1. SrCu2SiS4 (No. 121), (100)-oriented surface, 12.3 Å film: PBEsol calculated bandgap energy 1.55 eV [expt.: bulk SrCu2SiS4 (P3121): band gap 3.04 eV (powder, 295 K, diffuse reflectance)]
2. In4Ga4PSb7 (Pm): r2SCAN cell length a 6.254 Å, lattice parameter b 4.426 Å, unit-cell edge length c 17.69 Å
3. Ti3CoRu2Si3 (No. 38): PBEsol formation energy per atom -0.87 eV/atom
4. MgBeCd2Te4 (Cm), (010) surface, 4.4 Å film: MS1 calculated minimum direct band gap 2.760 eV
5. Pt2NiCu3 (No. 141), (001)-oriented surface, 5.5 Å film: PBEsol density of states within about 0.2 eV of the Fermi energy 1.019 states/eV per atom, spin polarisation in the vicinity of the Fermi level -54.07 %, maximum local spin moment 0.615 μB
6. MgZrNb2O8 (No. 5), neutral Mg_Nb (site 2 of 2), 24-atom cell: AK13 cell spin magnetic moment 3 μB, maximum local spin moment 0.712 μB
7. NiSbAs (No. 31), (110)-oriented surface, 8.9 Å film: WC (remark: doubtful: it includes the strain energy of another functional's geometry) E_surf 0.71 J/m^2
8. Fe4Ir7Ni (No. 164): PBEsol elastic tensor component C13 134.2 GPa, elastic tensor component C33 544.8 GPa, elastic tensor component C44 147.2 GPa, maximum local spin moment 2.297 μB, VRH Poisson's ratio 0.245
9. RaB2SnO6 (No. 148): r2SCAN cell length a 5.085 Å, unit-cell edge length c 17.93 Å
10. URhIn (No. 189), (10-10)-oriented surface, 18.5 Å film: PET-OMat-S (machine-learned potential) E_surf 1.18 J/m^2
11. Mn2FeSn (No. 216), (110)-oriented surface, 4.2 Å film: PBEsol WF 4.32 eV
12. TiTaNbIr (No. 216): MS-B86bl density of states within about 0.2 eV of the Fermi energy 0.765 states/eV per atom, mean carrier speed at the Fermi energy 3.857 10⁵ m/s
13. Au2AgSn4 (No. 166): PBEsol density of states within about 0.4 eV of the Fermi energy 0.397 states/eV per atom
14. ordered Mg0.5Hg0.5Se0.5Te0.5 (No. 25), neutral V_Mg, 32-atom cell, from the pure elements: PET-MAD-S 1.6 (machine-learned potential) E_form 3.59 eV
15. ZrPd7As2 (No. 69): r2SCAN+SOC density of states within about 0.4 eV of the Fermi energy 0.409 states/eV per atom
16. AuCuSn2 (No. 164): r2SCAN density of states within about 0.4 eV of the Fermi energy 0.307 states/eV per atom
17. Cd2Hg2SSe3 (R3m), Br substituting for Se (next to 3 Cd and 1 Hg), 1 in 12: HSE06 (remark: doubtful: it includes the strain energy of another functional's geometry) substitution energy E_sub 0.35 eV
18. Ti3CrRu4 (No. 123): r2SCAN formation energy per atom -0.58 eV/atom
19. PbHgSn2Se4 (No. 66): TASK density of states within about 0.4 eV of the Fermi energy 0.248 states/eV per atom
20. Hf2MnRh (No. 123): r2SCAN density of states within about 0.4 eV of the Fermi energy 0.346 states/eV per atom
21. Nb4WSi3 (No. 140), (101)-oriented surface, 11.2 Å film: r2SCAN+SOC WF 4.04 eV
22. Mg3BN3 (magnesium boron nitride) (No. 194), Nb_Mg (3-fold site), 1 in 24: AM05 (remark: doubtful: the moment doesn't fit the electron count, so bands are partly filled on this k-mesh) cell spin magnetic moment 2.002 μB, maximum local spin moment 1.194 μB
23. Mg2ScCu (No. 12), Li_Mg (12-fold site), 1 in 16: SOGGA (remark: doubtful: it includes the strain energy of another functional's geometry) substitution energy E_sub 0.30 eV
24. GdSeO3Cl (Pnma), F substituting for O (2-fold site), 1 in 12: r2SCANh calculated gap between the highest occupied and lowest unoccupied levels 2.196 eV, cell spin magnetic moment 27 μB, maximum local spin moment 6.936 μB